* Ga4PAs3 (R3m): GW (G0W0@PBE) computed E_g (direct) 1.625 eV [expt.: Ga4PAs3 (alloy, F-43m): band gap 1.72 eV (film, photoluminescence)]